ordered PbGe0.25Sn0.75 in Amm2
functional: r²SCAN
density: 7.076 g/cm³
nearest-neighbor distance averaged over all atoms: 2.822 Å
lattice constant a: 4.702 Å
unit cell dimension b: 9.328 Å
c-axis lattice parameter: 13.46 Å
average distance from the Pb site to its 4 nearest neighbors: 2.930 Å

PbHgLi2O4 in I-42m
functional: HSE06
density: 7.492 g/cm³
nearest-neighbor distance averaged over all atoms: 2.045 Å
lattice constant a: 5.073 Å
c-axis lattice parameter: 8.365 Å
average distance from the Hg site to its 4 nearest neighbors: 2.253 Å

In3PSb2 in I-4m2
functional: PBEsol
remark: without LO-TO splitting
highest phonon wavenumber at q = 0 (without LO–TO splitting): 274 cm^-1

SnPb2MgS4 in P2/m
functional: ωB97X
calculated band gap: 4.2 eV

RuCs2ClBr5 in I4mm
functional: PBEsol+DMFT
calculated band gap: 0.4 eV

Sn2Al3RhLa3 in P-62m
functional: PBEsol
room-temperature resistivity: 49 μΩ cm

PbMgPAs in I212121
functional: LDA
formation enthalpy: -0.1 eV atom⁻¹

Zn3Cd2S4Se in Imm2
functional: r²SCAN
remark: without LO-TO splitting
highest phonon wavenumber at q = 0 (without LO–TO splitting): 315 cm^-1

Ta3Rh5 in Cmmm
functional: PBEsol
N(E) within ~0.4 eV of EF: 0.759 states/eV per atom

CdSiP2 in I-42d
functional: LDA
volume per atom: 20 A^3/atom

GaIn3AsPSb2 in Cm, -0.5% biaxial strain in the (001) plane
functional: PBEsol
lowest zone-center optical phonon frequency (negative if imaginary): 33.70 cm^-1

Ge2Si in P3m1, -2.25% biaxial strain in the (0001) plane, other dimensions held
functional: HSE06
calculated band gap: 0.9 eV

InTl2KF4 in Pm
functional: LDA
volume per atom: 19 A^3/atom

AlBrI2 in P-1
functional: rVV10
lowest zone-center optical phonon frequency (negative if imaginary): 26.48 cm^-1

orthorhombic bismuth metasilicate in Cmc21, -1% uniaxial strain along [100]
functional: PET-OMAD-S+D3(BJ) (machine-learned potential)
volume per atom: 13 A^3/atom

Li3Au3H4F2 in Cm
functional: SevenNet-l3i5+D3(BJ) (machine-learned potential)
compression modulus: 38 GPa

Mn3MgSTe3 in C2
functional: PET-OMat-S (machine-learned potential)
remark: doubtful
Voigt–Reuss–Hill shear modulus: 12.89 GPa
VRH-averaged elastic modulus E: 34.97 GPa
Poisson's ratio from the Hill-averaged bulk and shear moduli: 0.356
polycrystalline P-wave velocity: 3.716 km s⁻¹
polycrystalline transverse sound velocity: 1.755 km s⁻¹
Debye temperature from elastic constants: 189.3 K

2H-ScCuO2 in P63/mmc, -3% uniaxial strain along [1-100], other dimensions held
functional: PBEsol
lowest zone-center optical phonon frequency (negative if imaginary): 45.01 cm^-1
⟨ε∞⟩: 6.201
mean long-wavelength refractive index: 2.490

Nb3Au in Pm-3n, +3% biaxial strain in the (111) plane
functional: LDA
N(E) within ~0.2 eV of EF: 1.340 states/eV per atom
strain energy per atom: 19.21 meV/atom
average of the two in-plane principal stresses (tension taken as positive): 6.008 GPa

BaGa3Sn in I4mm
functional: r²SCAN
density: 6.202 g/cm³
nearest-neighbor distance averaged over all atoms: 2.854 Å
lattice constant a: 4.834 Å
c-axis lattice parameter: 10.66 Å
average distance from the Sn site to its 5 nearest neighbors: 2.810 Å

Sn2HgZnP3Sb in P1
functional: PET-OMAD-S (machine-learned potential)
compression modulus: 60 GPa

zinc-blende GaAs in F-43m
functional: PET-OMAD-S (machine-learned potential)
remark: without LO-TO splitting
highest phonon wavenumber at q = 0 (without LO–TO splitting): 255 cm^-1
observed: highest zone-centre phonon = 269.1 cm⁻¹ (polycrystal, 295 K, micro-Raman)

In8Bi2NiCu in I4/mmm
functional: r²SCAN
density: 7.814 g/cm³
nearest-neighbor distance averaged over all atoms: 2.787 Å
lattice constant a: 6.324 Å
c-axis lattice parameter: 15.50 Å
avg. distance from Ni to its 8 NNs: 2.694 Å
avg. distance from Cu to its 8 NNs: 2.743 Å

ordered In0.5Al0.5P in P3m1, -1.5% uniaxial strain along [0001]
functional: r²SCAN
volume per atom: 23 A^3/atom